First-principles data

Calculations on Ba2CrO4 [#139] (lattice fixed to that of Ba2MoO4) with r2SCAN (remark: without LO-TO splitting) yield a highest zone-center phonon of 472 cm-1. Calculations on Cs2LiInCl6 [#164] (+1.5% axial strain along [1-100] at fixed cross-section) with HSE06 (remark: without LO-TO splitting) yield a highest zone-center phonon of 323 cm-1. Experimentally, unstrained Cs2LiInCl6 (R-3m) has a highest zone-centre phonon of 321 cm⁻¹ (powder, Raman). With vdW-DF-cx, we obtain for MgIrZn2 [#123] (remark: without LO-TO splitting) a highest zone-center phonon of 317 cm-1. With r2SCAN, we obtain for Cd3Zn3S4Se2 [#156] (remark: without LO-TO splitting) a highest zone-center phonon of 332 cm-1. Calculations on LiIrSe2 [R-3m] (-1.5% biaxial strain in the (11-20) plane) with r2SCAN (remark: without LO-TO splitting) yield a highest zone-center phonon of 214 cm-1. Calculations on Zr8Fe3Ge [#89] with PET-OMat-S (machine-learned potential) (remark: doubtful: it relaxed to a cell whose proportions differ from the given one's by over 8%; without LO-TO splitting) yield a highest zone-center phonon of 248 cm-1. With HSE06, we obtain for Co2InGe2 [#164] (remark: without LO-TO splitting) a highest zone-center phonon of 333 cm-1. With r2SCAN, we obtain for BaSr2Zn3O6 [#5] (remark: without LO-TO splitting) a highest zone-center phonon of 642 cm-1. Calculations on ZrGe3Si2N8 [#166] with r2SCAN (remark: without LO-TO splitting) yield a highest zone-center phonon of 895 cm-1. With r2SCAN, we obtain for AlB2-type CrB2 [P6/mmm] (+2.25% shear strain between [1-100] and [11-20]) (remark: without LO-TO splitting) a highest zone-center phonon of 903 cm-1. With r2SCAN, we obtain for EuOH [#166] (remark: without LO-TO splitting) a highest zone-center phonon of 942 cm-1. With PET-MAD-S 1.6 (machine-learned potential), we obtain for Ba3PtO4 [#139] (remark: without LO-TO splitting) a highest zone-center phonon of 626 cm-1.